First-principles data

We ran PET-OMAD-S (machine-learned potential) on gallium fluoride [R-3c] and found that its average volume per atom is 11.8 Å³ per atom. In the lab, it shows a volume of 11.77 Å³/atom (293 K, diffraction).
When CdCuSi [P63/mmc] is calculated with PBEsol, the average volume per atom is 16.4 Å³ per atom.
We ran PET-MAD-S 1.6 (machine-learned potential) on VTa₂N₃ [P-6m2] and found that its average volume per atom is 10.1 Å³ per atom.
We ran GFN1-xTB (tight binding) on rock-salt titanium carbide [Fm-3m] (pressure: 12 GPa) and found that its average volume per atom is 9.4 Å³ per atom. As measured, TiC (Fm-3m) at ambient pressure has a volume of 10.13 Å³/atom (diffraction).
We ran RPBE on cubic antiperovskite Ca₃NSb (uniaxially strained by -1.6% along [001]) and found that its average volume per atom is 23.6 Å³ per atom. Experimentally, unstrained Ca3NSb (Pm-3m) has a volume of 22.87 Å³/atom (diffraction).
We ran PET-OMAD-S (machine-learned potential) on wurtzite boron nitride and found that its average volume per atom is 5.9 Å³ per atom. When BN (F-43m) is measured, the volume is 5.91 Å³/atom (diffraction).
We ran r2SCAN on TaWMo2 [Fm-3m] and found that its average volume per atom is 16.2 Å³ per atom.
We ran PBEsol on spinel Rh₂MgO₄ and found that its average volume per atom is 11.1 Å³ per atom. In the lab, it shows a volume of 11.08 Å³/atom (diffraction).